First-principles data

* cadmium germanium phosphide chalcopyrite, +0.75% uniaxial deformation along [100]: r²SCAN calculated band gap 1.21 eV [observed: unstrained CdGeP2 (chalcopyrite, I-42d): band gap = 1.72 eV]
* cubic antiperovskite MgCNi₃, at 3 gigapascals: r²SCAN volume 10.7 Å³ per atom
* VNbMo2O10 (space group P4mm): PBEsol density of states within about 0.4 eV of the Fermi level 0.264 states/eV per atom, spin polarisation near the Fermi level -4.35 %, largest spin moment on one atom 0.482 μB
* CdZnO₂ (space group P3m1, trigonal), (0001) biaxial strain, ε = -2%: PBEsol volume 13.6 Å³ per atom
* K2NaAlF6 (space group Fm-3m), -2% biaxial strain in the (111) plane: PBEsol volume 13.1 Å³ per atom [observed: unstrained K2NaAlF6 (Fm-3m): volume = 13.36 Å³/atom (diffraction)]
* Ir3Co7 (space group P3m1), +0.5% biaxial strain in the (0001) plane: PBEsol strain normal to the (0001) plane -0.315 %
* Ag₂CuSn (space group Pm, monoclinic): LDA volume 16.5 Å³ per atom
* SnSi₃Ge₄ (space group Pmm2, orthorhombic): r²SCAN volume 23.0 Å³ per atom
* Cs₂ZrF₄Br₂ (space group P4/mmm, tetragonal), -1% uniaxial deformation along [001]: SCAN (remark: doubtful: it includes the strain energy of another functional's geometry) energy relative to the unstrained cell -1.549 meV/atom
* Cd4SSe2Te (space group Pm): PBE formation energy -0.56 eV per atom
* KLiSe2 (space group P63/mmc): GW (G₀W₀@PBEsol) calculated smallest direct gap 1.954 eV
* InAlO₃ (space group R3m, rhombohedral): SCAN calculated smallest direct gap 3.115 eV